Calculated properties

formula, space group, case, functional, remark, result, experimental value
rhombohedral cesium strontium bromide, No. 161, "(112̄0) face, 8.4 Å slab", SCAN+rVV10, doubtful: it includes the strain energy of another functional's geometry, E_surf 0.28 J/m2, -
tetragonal yttrium tantalate, No. 109, "(110) face, 12.2 Å slab", HSEsol, -, "theoretical direct gap Eg,dir 5.010 eV", bulk YTaO4 (C2/c): band gap = 5.0 eV (transmittance)
monoclinic Rb₅H₃Cl₂, No. 12, "(100) face, 6.2 Å slab", DFT (r2SCAN), -, E_surf 0.32 J/m2, -
tetragonal sodium gold oxide Na₃AuO₂, No. 136, "(100) face, 4.8 Å slab", DFT (PBEsol), -, E_vac − E_VBM 3.21 eV, -
rhombohedral ordered Cs₀.₂Rb₀.₈I, No. 166, "Ba_Rb (site 2 of 2), 1 in every 12 substituted", hybrid DFT (HSE06), doubtful, total spin moment per cell 0.500 Bohr magnetons; highest spin magnetic moment among all atomic sites 0.112 Bohr magnetons, -
Pt₂VSSe₅, -, "Vac_Pt⁰ (next to 6 Se) in a sheet, 27-site supercell", DFT (r2SCAN), -, theoretical largest gap near EF 0.448 eV; theoretical HOMO-LUMO gap 0.448 eV, -
cubic Ra₂Sn intermetallic, No. 225, "(111) face, 14.7 Å slab", HSEsol, -, theoretical energy gap 0.19 eV, -
RbK2Cl3, Immm, -, PBE0@PBE, -, "theoretical direct gap Eg,dir 7.136 eV", -
Ti3CuZn2, P4/mmm, "(110) surface, 7.8 Å film", r2SCAN+D3(BJ), -, E_vac − EF 4.01 eV, -
A15 niobium-germanium, -, "Fe_Ge, 1 in every 8 substituted", DFT (LDA), -, density of states within about 0.4 eV of the Fermi energy 1.032 states/eV per atom, -
rhombohedral Co₄Cu₃ intermetallic, No. 166, "(112̄0) face, 6.2 Å slab", DFT (r2SCAN), -, avg. NN distance rNN 2.376 Å; distance between the top and bottom atomic planes of the slab 4.930 Å; min. internuclear distance 2.324 Å, -
triclinic GeSi₁₂C₃, No. 1, "V_Si⁰ (site 6 of 12), 32-site supercell", DFT (PBEsol), doubtful: it relaxed to a cell whose proportions differ from the given one's by over 8%, density of states within about 0.4 eV of the Fermi energy 0.154 states/eV per atom, -
trigonal strontium lanthanum zinc silicide SrLaZn₂Si₂, No. 164, "(112̄0) face, 8.4 Å slab", DFT (PBEsol), -, theoretical energy gap 0.00 eV, -
tetragonal InTlNi₆Y₄Ge₈, No. 121, -, DFT (r2SCAN), -, formation energy -0.56 eV/atom, -
triclinic ordered InP₀.₅Sb₀.₅, No. 1, "S_Sb (site 2 of 2), 1 in every 9 substituted", hybrid DFT (HSE06), doubtful, energy of substitution 0.13 eV, -
orthorhombic WSSe, No. 62, "2D sheet, 3-layer slab", rVV10, -, E_vac − E_VBM 5.13 eV, -